Calculated properties

Ga3Al2P4As (R3m, no. 160) by GGA-PBEsol => harmonic average of the effective mass of holes over crystal directions 0.234 m₀
Al5As3Se3 (Pmm2, no. 25), at 0.5 GPa by SCAN+rVV10 => harmonic average of the effective mass of holes over crystal directions 0.955 m₀
LaHfPO6 (P312), on the lattice of LaHfSbO6 by SCAN => harmonic average of the effective mass of holes over crystal directions 3.679 m₀
BaCaCdP2 (Cmc21) by PBEsol+D3 => harmonic average of the effective mass of holes over crystal directions 0.281 m₀
Sr2SnI6 (R-3m) by r²SCAN+rVV10 => harmonic average of the effective mass of holes over crystal directions 1.909 m₀
Ge2Sn3ZnO6 (P4mm, no. 99) by rVV10 => harmonic average of the effective mass of holes over crystal directions 1.342 m₀
Mg2ZnHgSSe3 (Pm), at 4 GPa by r²SCAN => harmonic average of the effective mass of holes over crystal directions 0.358 m₀
As2SSe2 (R-3m, no. 166) by r²SCAN+D3(BJ) => harmonic average of the effective mass of holes over crystal directions 0.448 m₀
Mg2In2S3Te2 (P-3m1) by r²SCAN => harmonic average of the effective mass of holes over crystal directions 0.300 m₀
paratellurite (tellurium(IV) oxide), +1% biaxial strain in the (001) plane by GGA-PBEsol => harmonic average of the effective mass of holes over crystal directions 1.921 m₀, median energy of optical transitions 5.492 eV, ΔE vs. the undeformed cell 0.547 meV/atom, mean biaxial stress (tension positive) 0.896 GPa
CsLuCl2Br2 (R3m, no. 160) by AM05 => harmonic average of the effective mass of holes over crystal directions 1.787 m₀
H6SeSBr2 (R3m, no. 160) by r²SCAN+D3(BJ) (remark: doubtful: it relaxed to a cell whose proportions differ from the given one's by over 8%) => harmonic average of the effective mass of holes over crystal directions 0.811 m₀
C6H14S5 (C2, no. 5), at 3 GPa by r²SCAN+D3(BJ) => harmonic average of the effective mass of holes over crystal directions 1.427 m₀
C34H20F4O2 (P-1, no. 2), at 4.5 GPa by rVV10 (remark: doubtful) => harmonic average of the effective mass of holes over crystal directions 1.305 m₀
CsGeN (P4/nmm, no. 129) by r²SCAN => harmonic average of the effective mass of holes over crystal directions 2.267 m₀
Ag3YGa2Se6 (I-4, no. 82) by r²SCAN => harmonic average of the effective mass of holes over crystal directions 1.652 m₀
SrCa2MoN4 (Pmn2_1, no. 31), at 8 GPa by r²SCAN => harmonic average of the effective mass of holes over crystal directions 1.767 m₀
tungsten(IV) sulfide (P-6m2, no. 187), -0.75% biaxial strain in the (0001) plane by rev-vdW-DF2 => harmonic average of the effective mass of holes over crystal directions 0.800 m₀, ΔE vs. the undeformed cell 2.013 meV/atom, mean biaxial stress (tension positive) -2.193 GPa; vs experiment: WS2 (single layer, P63/mmc): hole mass 0.4 m_e (monolayer, film, 110 K, ARPES)
Cs2PdF3Br (Amm2) by r²SCAN (remark: doubtful) => harmonic average of the effective mass of holes over crystal directions 3.749 m₀
CoAg3C6N6 (P-31m, no. 162) by MS1 => harmonic average of the effective mass of holes over crystal directions 1.180 m₀
C3H5AuFN (P2_1/m, no. 11) by r²SCAN+D3(BJ) => harmonic average of the effective mass of holes over crystal directions 2.134 m₀
silver hydrogen difluoride (P6_3/mmc, no. 194), +0.8% biaxial strain in the (0001) plane by MS1 (remark: doubtful) => harmonic average of the effective mass of holes over crystal directions 5.380 m₀
LaInS2 (R-3m), +3% biaxial strain in the (0001) plane, other dimensions held by GGA-PBEsol => harmonic average of the effective mass of holes over crystal directions 0.372 m₀, ΔE vs. the undeformed cell 13.95 meV/atom, mean biaxial stress (tension positive) 2.774 GPa
C5H5NS3 (P-1, no. 2) by HSE06+D3(BJ) (remark: doubtful) => harmonic average of the effective mass of holes over crystal directions 2.733 m₀